DFT results

Hg4MgSeTe4 (I-4), -1.5% uniaxial strain along [110] by PBE => lattice parameter c 6.598 Å, mass per unit volume 6.744 g/cc, nearest-neighbor distance averaged over all atoms 2.772 Å, shortest bond length from Mg to its first coordination sphere 2.809 Å, maximum first-shell Mg–neighbour separation r$_{max}$ 2.813 Å, ⟨ε$_⊥$⟩ 0.566 %
KLaRu$_2$O$_6$ (P4/mmm, No. 123), biaxial ε$_∥$ = -2%, (100) plane by PBEsol => lattice parameter c 7.487 Å, mass per unit volume 6.796 g/cc, nearest-neighbor distance averaged over all atoms 2.069 Å, shortest bond length from K to its first coordination sphere 2.788 Å, maximum first-shell K–neighbour separation r$_{max}$ 2.890 Å, lattice strain perpendicular to the (100) planes 1.656 %
AlB$_3$As$_4$ (P-6m2, No. 187) by PBE+D3(BJ) (remark: doubtful) => lattice parameter c 13.99 Å
ZnAl2 (P-3m1), -3% biaxial strain in the (0001) plane by PBE (remark: doubtful: the k-mesh, or the interpolation on it, may be too coarse) => lattice parameter c 7.150 Å, mass per unit volume 4.261 g/cc, maximum first-shell Zn–neighbour separation r$_{max}$ 2.852 Å, lattice strain perpendicular to the (0001) planes 2.272 %
rhombohedral germanium telluride, biaxial ε$_∥$ = -1.6%, (10-10) plane by PBEsol => lattice parameter c 10.28 Å, mass per unit volume 6.447 g/cc, nearest-neighbor distance averaged over all atoms 2.801 Å, shortest bond length from Te to its first coordination sphere 2.801 Å; vs experiment: unstrained GeTe (R3m): density 6.14 g/cm³; unstrained GeTe (rhombohedral distorted rocksalt, R3m): a = 4.165, c = 10.67 Å (309 K, hexagonal setting, neutron powder diffraction)
Ca$_3$SiS (P3m1, No. 156), under 2 GPa by PBEsol (remark: doubtful) => lattice parameter c 7.156 Å
LaCrTeO$_6$ (P-31c, No. 163), [11-20] axis strained uniaxially by +0.75% by r2SCAN => lattice parameter c 10.38 Å, mass per unit volume 5.705 g/cc, nearest-neighbor distance averaged over all atoms 1.994 Å, shortest bond length from La to its first coordination sphere 2.448 Å, maximum first-shell La–neighbour separation r$_{max}$ 2.451 Å, ⟨ε$_⊥$⟩ -0.277 %
RbSn2PCl6 (P4/mmm), +1.2% biaxial strain in the (100) plane by PBEsol => lattice parameter c 10.92 Å, mass per unit volume 3.052 g/cc, nearest-neighbor distance averaged over all atoms 2.884 Å, shortest bond length from P to its first coordination sphere 3.757 Å, maximum first-shell P–neighbour separation r$_{max}$ 4.036 Å, lattice strain perpendicular to the (100) planes -0.353 %